Calculated properties

At the DFT (PBEsol) level, Ca2SeO (space group P4/mmm) shows a calculated band gap of 1.95 eV. In the lab, In0.5Al0.5N (alloy, wurtzite, P63mc) shows an optical gap of 2.56 eV (film, sputtered on sapphire, degenerate n-type 10^20-10^21 cm-3, Burstein-Moss shifted). According to optB88-vdW, ordered In0.5Al0.5N (space group R3m) has a calculated band gap of 0.92 eV. In the lab, unstrained B (phase not stated) shows a band gap of 1.5 eV (300 K). According to vdW-DF2, α-B (space group R-3m) (-1% biaxial strain in the (0001) plane) has a calculated band gap of 1.50 eV. In experiments on SiC (3C, zincblende, F-43m) at ambient pressure, the band gap is 2.4 eV (298 K). According to GW (G₀W₀@PBEsol), 3C-carborundum (space group F-43m) (at 10 GPa) has a calculated band gap of 2.22 eV. At the DFT (PBEsol) level, Ru2RhNi (space group P3m1) shows a calculated band gap of 0.00 eV. According to B3PW91, Al3Sb2As (space group I-4m2) has a calculated band gap of 1.99 eV. Experiment gives ZnSe0.5Te0.5 (alloy, F-43m) at ambient pressure a band gap of 2.12 eV. At the PBE0@PBE level, ordered ZnSe0.5Te0.5 (space group P-4m2) (at 2 GPa) shows a calculated band gap of 2.70 eV. According to DFT (PBE), W2Mo (space group I4/mmm) has a calculated band gap of 0.00 eV. According to DFT-LDA, Mg4Ag4Sb3As (space group P-43m) has a calculated band gap of 0.00 eV. In experiments on ZnIn2Se4 (I-4), the band gap is 1.82 eV (defect chalcopyrite, 298 K). At the HSE03 level, defect chalcopyrite zinc indium selenide shows a calculated band gap of 1.72 eV. According to r2SCAN meta-GGA, lead disulfide (space group P42/mnm) has a calculated band gap of 0.00 eV. Measurements on ZnSe (F-43m) find a band gap of 2.6 eV (300 K). According to DFT-LDA, zinc-blende ZnSe (space group F-43m) has a calculated band gap of 1.41 eV. At the DFT (PBEsol) level, dipotassium hexachlorotungstate (space group Fm-3m) shows a calculated band gap of 0.00 eV. According to r2SCAN meta-GGA, L12 ScPt3 (space group Pm-3m) (+4.5% uniaxial strain along [001]) has a calculated band gap of 0.00 eV. Experimentally, Pt3In (Pm-3m) has a band gap of 0 eV (Cu3Au type, a metal, no gap). At the r2SCAN meta-GGA level, L12 Pt3In shows a calculated band gap of 0.00 eV. At the HSE06@PBE level, ordered Na1.75Li0.25O (space group P-43m) shows a calculated band gap of 3.70 eV. As measured, unstrained NaCl (rock salt, Fm-3m) has a band gap of 8.75 eV (mostly low-temperature values). According to HSE06@PBE, rock-salt NaCl (uniaxial [110] strain of +1.6%) has a calculated band gap of 6.41 eV. According to DFT-LDA, NaLi2Sb (space group Fm-3m) (at 2.5 GPa) has a calculated band gap of 0.65 eV. Experiment gives unstrained B6P (boron carbide type, R-3m) a band gap of 3.3 eV (300 K, indirect, E perpendicular to c, optical absorption). According to r2SCAN meta-GGA, boron subphosphide (space group R-3m) (ε_biax = +2.4% in the (0001) plane, all other strains zero) has a calculated band gap of 2.60 eV. When TlBiS2 (R-3m) is measured, the band gap is 0.4 eV. At the HSE06@PBE level, thallium bismuth disulfide (space group R-3m) shows a calculated band gap of 0.60 eV. According to HSE06 hybrid DFT, ordered Sn0.375Si0.625 (space group P-43m) has a calculated band gap of 1.01 eV. According to PBEsol+D3(BJ), ordered Ga0.5Al0.5Sb (space group P-4m2) has a calculated band gap of 0.51 eV. At the GW (G₀W₀@LDA) level, dipotassium sulfide (space group Fm-3m) (uniaxially strained by +3% along [111], zero transverse strain) shows a calculated band gap of 4.02 eV. Experiment gives unstrained V (Im-3m) a band gap of 0 eV (a metal, no gap). According to r2SCAN meta-GGA, vanadium metal (space group Im-3m) (uniaxial [001] strain of +1%) has a calculated band gap of 0.00 eV.